PtS2 (space group P-3m1), sheet, 3 layers / r2SCAN / ionisation energy: 5.6 eV
δ-HfN, (001) surface plane, film thickness 6.7 Å / PBEsol / surface energy: 1.7 J/m^2
PtSnSe₄ (space group C2/m, No. 12), ultrathin sheet, 1 layer thick / PBE / EA: 4.7 eV
Ge5S2Te3 (space group Cm), (010) surface, 6.0 Å film / PBE / ionisation energy: 4.7 eV
TaSe₂ (space group P6₃/mmc, No. 194), ultrathin sheet, 4 ML / r2SCAN / E_vac − EF: 5.5 eV [experiment: TaSe2 (P63/mmc): work function 5.5 eV (film, 4 layers, in-situ ultraviolet photoemission)]
MgK₂H₂F₂ (space group I4/mmm, No. 139), (001) surface plane, film thickness 13.3 Å / HSE06@PBE / EA: 0.7 eV
NiBe₄Si (space group F4̄3m, No. 216) / PBE (remark: doubtful) / density of electronic states g(E) within roughly 0.4 eV on either side of the Fermi level: 0.248 states/eV per atom
rhombohedral BaTiO3 (space group R3m), Sn substituting for Ti, 1 in 7 / PBE / ΔE_sub: 4.8 eV
ZrHf₂S₂Se₄, substitutional Nb on the Hf site (next to 1 S and 5 Se) in a sheet, site fraction 1/6 / r2SCAN / E_vac − EF: 5.3 eV
InGa5P6 (space group P3m1), neutral P vacancy (site 1 of 6), 36-atom cell / PBE (remark: doubtful) / cell spin magnetic moment: 0.250 μ_B / largest on-site spin moment: 0.028 μ_B
Ni₂Ti₂GeSi (space group P2₁/m, No. 11), (010) surface plane, film thickness 5.5 Å / PBEsol / E_vac − EF: 4.6 eV
InGaS2 (space group P-3m1), sheet, 2 layers / PBE+D3(BJ) / cleavage energy: 0.3 J/m^2